Simulation summary

Crystal	Symmetry	System	Functional	Result	lab value
CdSe	P63/mmc	-	r²SCAN	calculated density 6.805 g/cm3; avg. NN distance rNN 2.858 angstrom; lattice parameter a 4.022 angstrom; lattice parameter c 6.668 angstrom; shortest Cd nearest-neighbor distance 2.858 angstrom	CdSe (P63mc): density = 5.66 g/cm³
ZnO	F-43m, cubic	(001) biaxial strain, ε = +1%	Tersoff (force field)	volume 11.9 Å^3/atom	unstrained ZnO (P63mc): volume = 11.90 Å³/atom (293 K, diffraction)
ZnSe	-	ε_[111] = -2%, uniaxial	MACE-MPA-0 (machine-learned potential)	volume 23.5 Å^3/atom	unstrained ZnSe (F-43m): volume = 22.55 Å³/atom (diffraction)
kotulskite (PdTe)	-	at 1 gigapascals	PBEsol	N(E) within ~0.2 eV of EF 0.468 states/eV per atom; mean Fermi velocity ⟨vF⟩ 6.030 10⁵ m/s; Drude plasma energy ħω_p along the c axis 6.847 eV; orientation-averaged ρλ product 9.297 10⁻¹⁶ Ω m²; bulk resistivity × MFP, basal plane 11.49 10⁻¹⁶ Ω m²; ρ0 × λ (∥ c) 6.729 10⁻¹⁶ Ω m²	-